Within PBEsol, trigonal SiC (space group P3m1) (+0.75% biaxial strain in the (0001) plane) is found to have a polycrystalline shear wave velocity of 7.344 km s⁻¹ and a Debye temperature from elastic wave velocities of 1086 K. In experiments on unstrained SiC (3-layer polytype, F-43m), the Debye temperature is 1110 K (calorimetric, T→0 limit from published cryogenic heat capacities). In experiments on unstrained SiC (phase not stated), the transverse speed of sound is 7.5 km/s (ceramic, 298 K, hot-pressed).
Within LDA (VWN), purple plague (Al2Au) is found to have a calculated band gap E_g of 0.00 eV. In the lab, it shows a band gap of 0 eV (a metal, no gap).
Within PBEsol, orthorhombic MoW2Ta (space group Pmmm) is found to have a bulk modulus B_0 of 286 GPa.
Within LDA, rock-salt HfN (space group Fm-3m) (at 12 GPa) is found to have a DOS within ~0.2 eV of E_F of 0.281 states/eV per atom and an average Fermi velocity of 11.61 10⁵ m/s.
tetragonal Ru2CaP2 (space group I4/mmm) was studied in PBE, where its V/N equals 16.3 Å³ per atom.
rhombohedral KICl2 (space group R-3m) was studied in PBEsol, where its elastic modulus C13 equals 7.44 GPa, its elastic modulus C33 equals 12.93 GPa, its elastic modulus C44 equals 7.48 GPa, its Poisson's ratio (Hill) equals 0.357, its longitudinal sound velocity v_l (polycrystalline) equals 2.261 km s⁻¹ and its polycrystalline shear wave velocity equals 1.066 km s⁻¹.
Within GFN1-xTB (tight binding), cubic BAs (-2.4% biaxial strain in the (001) plane) is found to have a m_e* of 0.35 m0.
tetragonal ZrHf2C3 (space group I4/mmm) was studied in PET-OMAD-S (machine-learned potential), where its V/N equals 12.4 Å³ per atom.